Simulation summary

We ran r²SCAN on SnMgBaS₄ (I4̄) and found that its density is 3.43 g/cc, its decomposition energy ΔE_d (compound minus competing phases) is 36 meV/atom and its cohesive energy per atom is 4.10 eV atom⁻¹.
We ran HSE06+D3 on CdBr₂ (Cmcm) and found that its calculated minimum direct band gap is 3.65 eV, its density is 4.82 g/cc and its decomposition energy ΔE_d (compound minus competing phases) is 79 meV/atom. In the lab, CdBr2 (R-3m) shows a band gap of 4.5 eV. In the lab, CdBr2 (hexagonal) shows a density of 5.19 g/cm³ (298 K).
When RuZrSb (F4̄3m) is calculated with r²SCAN, the density is 8.29 g/cc, the decomposition energy ΔE_d (compound minus competing phases) is 60 meV/atom, the cohesive energy per atom is 5.51 eV atom⁻¹ and the DOS at E_F is 1.32 per eV per atom.
When Be₂NaKF₆ (P1̄) is calculated with r²SCAN+rVV10 (remark: without LO-TO splitting), the top zone-centre optical mode is 951 cm-1.
We ran r²SCAN on LiSH (Ama2) and found that its density is 1.41 g/cc, its decomposition energy ΔE_d (compound minus competing phases) is -29 meV/atom and its cohesive energy per atom is 3.16 eV atom⁻¹. Experiment gives LiSH (P42/mmc) a density of 1.38 g/cm³.
When 3R-ZrCl2 (R3m) is calculated with rev-vdW-DF2, the atomic volume is 21 Å³/atom. When it is measured, the volume is 21.33 Å³/atom (diffraction).
When Pd₂LaSiP (I4mm) is calculated with PBEsol with the coupling to phonons, the γ is 6.29 mJ/(mol K²).
We ran r²SCAN+rVV10 on AlNaSiTe₄ (I4̄) and found that its calculated E_gap is 1.7 eV.
When 2H-TaLiSe₂ is calculated with HSE, the calculated minimum direct band gap is 1.80 eV.
We ran r²SCAN on CaP2O6 (P1) and found that its density is 2.27 g/cc and its cohesive energy per atom is 5.52 eV atom⁻¹. As measured, CaP2O6 (tetragonal) has a density of 2.82 g/cm³.
We ran r²SCAN on TiCu₂Cs₂Se₄ (P4₂/mcm) and found that its E_f is -1.1 eV atom⁻¹.
We ran GGA-PBEsol on PbNaF₃ (R3c) and found that its E_f is -2.5 eV atom⁻¹.
We ran Boltzmann equation in r²SCAN on Ce2SbON (I-4m2) (temperature: 300) and found that its κ_l,avg (300 K, phonon BTE, r2SCAN) is 7.68 W m-1 K-1.
When Li2Sr2SbP (P-6m2) is calculated with r²SCAN, the electronic contribution to the dielectric constant from r2SCAN is 7.75.
When Ba₂NCl (R3̄m) is calculated with r²SCAN+rVV10, the wavenumber of the softest optical phonon is 68 cm-1, the frequency of the highest optical mode at the Γ point (LO–TO splitting included) is 421 cm-1 and the total hyperbolic bandwidth is 243 cm-1.
When AgLaSiS₄ (Ama2) is calculated with at 0 K, r²SCAN+rVV10, the largest component of the clamped Pockels tensor is 3.04 pm/V, the maximum n³r (clamped) is 47.7 pm/V and the clamped n³r/ε in the optimal direction (ε parallel to the applied field) is 3.85 pm/V.
When AuRa (Pm3̄m) is calculated with r²SCAN, the magnetic moment per atom is 0.0 Bohr magnetons per atom.
We ran r²SCAN on LiMg2Tl (Fm-3m) and found that its 300 K resistivity of 8-nm-wide square nanowires calculated with the r²SCAN functional is 61.5 micro-ohm cm.
We ran r²SCAN on Cs₂Te·3H₂O (P3m1) and found that its magnetic moment per atom is 0.0 Bohr magnetons per atom.
When AlTb₃Si₃O₁₂ (Ia3̄) is calculated with r²SCAN, the atomic volume is 11 Å³/atom.
When K₃BAs₂ (C2/c) is calculated with r²SCAN+rVV10, the density is 2.44 g/cc and the cohesive energy per atom is 3.00 eV atom⁻¹. Experimentally, it has a density of 2.468 g/cm³ (monoclinic, calculated from X-ray cell).
When PdKRbC₂ (P3m1) is calculated with r²SCAN, the E_f is 0.0 eV atom⁻¹.
When ordered Ga₀.₇₅Al₀.₂₅N (Pmm2) is calculated with a calculation of effective masses (r²SCAN on HSE06's structure, without spin-orbit coupling), the average hole effective mass (r2SCAN) is 0.91 m_0, the electron DOS mass is 0.22 m_0, the electron effective mass in the lightest direction is 0.22 m_0, the heaviest principal electron mass is 0.24 m_0, the energy separation to the next conduction band at the CBM is 1.11 eV and the DOS effective mass m_d* for holes is 2.28 m_0.
When tetragonal FeLaAsO is calculated with r²SCAN, the magnetic moment per atom is 0.0 Bohr magnetons per atom.
When Sb₂Te₂Se (Cm) is calculated with HSE06 with spin-orbit coupling, the valence-band-edge valley splitting calculated with HSE06 is 0.000 meV and the offset of the smallest direct gap above the band gap from the HSE06 hybrid functional with spin-orbit interaction is 0.36 eV.
When Bi₃GaMgTe (P3̄m1) is calculated with HSE, the calculated E_gap is 0.0 eV.
When Hg₂Zn₂S₃O₁₂ (C2) (no spin) is calculated with r²SCAN+rVV10, the atomic volume is 13 Å³/atom.
When NaLiAu4 (F-43m) is calculated with GGA-PBEsol, the 300 K nanowire resistivity for a square cross section 8 nm on a side is 30.6 micro-ohm cm.
We ran r²SCAN+rVV10 on BaMgH2F2 (Cmc21) and found that its E_f is -2.3 eV atom⁻¹.
When stannite Cu2ZnGeS4 (I-42m) is calculated with HSE, the calculated E_gap is 1.6 eV. In experiments on it, the band gap is 2.25 eV (stannite, 300 K, direct).
When CsSeCN (P4/nmm) is calculated with r²SCAN+rVV10, the magnetic moment per atom is 0.0 Bohr magnetons per atom.
We ran r²SCAN with independent particles and HSE06's gap on MgCaGe (P4/nmm) (gap: HSE06, wavelength: 1064, thickness: 500) and found that its ε_∞ (IPA) is 15.27.